DFT results

Compound & Symmetry & Case & Theory & Result & lab value \\
\hline
(0001)-oriented S27Ta13 surface & R3, No. 146 & - & r2SCAN+rVV10 & surface energy 0.13 J/m2 & - \\
Gd4Cu2O & I4/mmm & (102) surface & r2SCAN & work function 2.80 eV & - \\
LiRh2Si2 & P4/mbm, No. 127 & - & r2SCAN & volume 13.4 Å³/atom & - \\
Cu2La2O5 & Pm, No. 6 & - & r2SCAN+U & shear modulus 37 GPa; Young's modulus 99 GPa & - \\
BaS3Th & Pnma, No. 62 & start: r²SCAN & G₀W₀@r2SCAN & least direct gap by G0W0 from r2SCAN 2.78 eV; excess of the least direct gap over the band gap by G0W0 from r2SCAN 0.00 eV & - \\
PtSeSn & Pca21, No. 29 & - & r2SCAN+rVV10 & volume 20.7 Å³/atom & - \\
BaHfKNO5W & Imm2, No. 44 & - & r2SCAN & volume 13.7 Å³/atom & - \\
HfO2 & C2/m & - & r2SCAN & shear modulus 56 GPa; Young's modulus 151 GPa & HfO2 (P21/c): shear modulus = 109.2 GPa (powder, sonic resonance at room temperature); HfO2 (monoclinic, P21/c): Young's modulus = 240 GPa (298 K) \\
Al2Hg2Li4S9Si & C2, No. 5 & - & r2SCAN & net magnetic moment 0.00 μB/atom & - \\
Be7Cu16Si7SnSrTe32 & P-42m, No. 111 & - & HSEsol & computed band gap 0.76 eV & - \\
GaGeNaSe4 & I-4, No. 82 & - & HSE06 & computed least direct gap 2.91 eV; computed band gap with spin-orbit coupling 2.84 eV & - \\
GdO4Rb2Sc & P-31m, No. 162 & gap: HSE06, wavelength: 589, thickness: 500 & an independent-particle absorption spectrum (r2SCAN+rVV10, shifted to HSE06's gap) & computed height of the onset of absorption above the band gap 0.36 eV; refractive index at 589 nm 1.92; birefringence at 589 nm 0.075 & - \\
ordered IrTe1.5Se1.5 & R-3, No. 148 & - & r2SCAN+rVV10 & formation energy -0.05 eV/atom & - \\
AgVOF4 & P21/c & - & r2SCAN & bulk modulus 27 GPa & - \\
(010)-oriented Br4Li2Sr surface & Cmc21, No. 36 & - & r2SCAN & surface energy 0.13 J/m2 & - \\
Ca6C9H9Br10Cl2 & P-3, No. 147 & - & r2SCAN & formation energy -1.24 eV/atom & - \\
AgCs2S4V & Fddd, No. 70 & - & r2SCAN & density 3.63 g/cm³; energy above competing phases -52 meV/atom; cohesive energy 3.76 eV/atom & - \\
Rb4Bi2Hf2O9 & R-3m & - & r2SCAN & net magnetic moment 0.00 μB/atom & - \\
Mg3Pt & P63cm, No. 185 & - & r2SCAN & bulk modulus 76 GPa & - \\
(411)-oriented Al2Ca4GaO10Sc surface & P21/c, No. 14 & - & PBEsol & surface energy 1.36 J/m2 & - \\
Sc4C3 & I-43d & (100) surface & r2SCAN+rVV10 & surface energy 2.10 J/m2 & - \\
lead telluride & P63/mmc, No. 194 & - & HSE06 with spin-orbit coupling & band gap by HSE06 with spin-orbit coupling 0.41 eV; inversion energy by HSE06 (negative if inverted) 0.41 eV & - \\
F2O2Sn3 & Cmc21, No. 36 & - & r2SCAN & shear modulus 13 GPa; Young's modulus 31 GPa & - \\
C4H4I2 & P-1, No. 2 & - & r2SCAN+rVV10 & density 3.13 g/cm³; energy above competing phases 298 meV/atom; cohesive energy 4.14 eV/atom & - \\